| Formula | Space group | System | Method | Remark | Result | measured |
|---|---|---|---|---|---|---|
| type-II clathrate Na3Si17 | - | - | HSE06+D3 | - | average volume per atom 19.2 A^3/atom | - |
| LBO (LiB3O5) | Pna21 | on the r2SCAN structure | G0W0@r2SCAN | - | calculated band gap E_g 10.01 eV | band gap = 7.75 eV (298 K, direct) |
| Rh2VSn | I4/mmm | - | PBE0 | in its own antiferromagnetic order | net magnetic moment μ 0.00 μB/atom | - |
| delta-Y2S3 | - | - | rVV10 | - | average volume per atom 24.2 A^3/atom | volume = 23.57 Å³/atom (293 K, diffraction) |
| D022 Al3Nb | - | - | rev-vdW-DF2 | - | ΔH_f -0.42 eV per atom | - |
| LiF | - | - | MS2 | - | longitudinal sound speed 7.46 km s⁻¹; speed of sound (shear) 4.51 km s⁻¹; Debye temperature T_D 741 K | longitudinal speed of sound = 7.2 km/s (298 K), transverse speed of sound = 4.285 km/s (rock salt, 297 K, adiabatic, Hill average from single-crystal constants, resonance), Debye temperature = 737 K (calorimetric, from T^3 law near 0 K) |
| PbF2 | Fm-3m, no. 225 | - | PBE+D3 | - | calculated band gap E_g 4.42 eV | band gap = 5.0 eV (CaF2 type, approximate) |
| NiGd | Cmcm, no. 63 | - | r2SCANh | - | a-axis length 3.751 angstrom; unit-cell edge length b 10.268 angstrom; c-axis length 4.234 angstrom | a = 3.764, b = 10.329, c = 4.242 Å (diffraction, on the paper's own axes) |
| TaYbBa2O6 | Fm-3m, no. 225 | - | BLYP | - | a-axis length 8.559 angstrom | a = 8.39 Å (diffraction) |
| Ta2Rb3AsS11 | Cc, no. 9 | on the r2SCAN+rVV10 structure | HISS | - | calculated band gap E_g 3.19 eV | optical gap = 2.21 eV (powder, electronic absorption spectroscopy) |
| α-WC | - | - | rev-vdW-DF2 | - | average volume per atom 10.4 A^3/atom | volume = 10.32 Å³/atom (diffraction) |
| ZnNa2Ge2Se6 | I4/mcm, no. 140 | - | B3LYP | - | calculated band gap E_g 2.79 eV | ZnNa2Ge2Se6 (tetragonal): band gap = 2.36 eV |
| LaB6 | Pm-3m, no. 221 | - | revPBE | - | ΔH_f -0.56 eV per atom | formation enthalpy = -400 kJ/mol (cubic hexaboride) |
| alpha-B6O | - | - | HSE06+D3 | - | average volume per atom 7.1 A^3/atom | volume = 7.37 Å³/atom (diffraction) |
| orthorhombic FeYO3 | - | - | GGA-PBE | without LO-TO splitting | maximum zone-center phonon frequency (no LO-TO splitting) 543 cm⁻¹ | - |
| BiAgP2Se6 | R-3, no. 148 | - | PBE+D3 | - | average volume per atom 24.8 A^3/atom | volume = 25.30 Å³/atom (293 K, diffraction) |